Computed values

Formula & Symmetry & Case & experiment & Method & Remark & Volume [Å³/atom] \\
\hline
Ga$_{2}$In$_{3}$P$_{2}$Sb$_{3}$ & C2 & -0.8% (010) biaxial strain & - & MACE-MPA-0 (machine-learned potential) & - & 29.1 \\
La$_{4}$Se$_{3}$S & Pm-3m & - & - & r2SCAN-L & - & 27.6 \\
TiNbZn & Imm2 & - & - & MACE-MPA-0 (machine-learned potential) & doubtful: it relaxed to a cell whose proportions differ from the given one's by over 8% & 16.7 \\
PdNb & P4/nmm & - & - & DFT (PBEsol) & - & 16.1 \\
SnGe$_{7}$ & Pmm2 & - & - & GFN1-xTB (tight binding) & - & 25.2 \\
Cs2CdGeCl6 & Fm-3m & - & - & DFT (r2SCAN) & - & 29.4 \\
ScLaSe$_{2}$ & P4/mmm & - & - & HISS+SOC & - & 24.8 \\
famatinite Cu$_{3}$SbS$_{4}$ & - & uniaxial [100] strain of +2% & unstrained Cu3SbS4 (I-42m): volume = 19.55 Å³/atom (diffraction) & DFT (PBEsol) & - & 19.0 \\
TiO2 & P21/c & - & TiO2 (P42/mnm): volume = 10.41 Å³/atom (diffraction) & DFT (PBEsol) & - & 24.1 \\
AuAgTi$_{4}$Zr$_{6}$ & I4/mmm & - & - & DFT (PBEsol) & - & 19.4 \\
Zn$_{3}$CdS$_{4}$ & R3m & - & - & PET-MAD-S 1.6 (machine-learned potential) & - & 21.0 \\
CoFrF$_{6}$ & R-3 & - & - & r2SCAN+rVV10 & - & 16.0 \\
B$_{2}$AsN & P-4m2 & under 8 GPa & - & B3PW91 & - & 9.2 \\
AlIn$_{3}$Se$_{6}$ & R3 & - & - & DFT (PBEsol) & - & 24.1 \\
CuAgAuPd & I-4m2 & - & - & DFT (r2SCAN) & - & 15.3 \\
AgBr & P42/mnm & - & AgBr (Fm-3m): volume = 24.07 Å³/atom (diffraction) & DFT (PBEsol) & - & 30.4 \\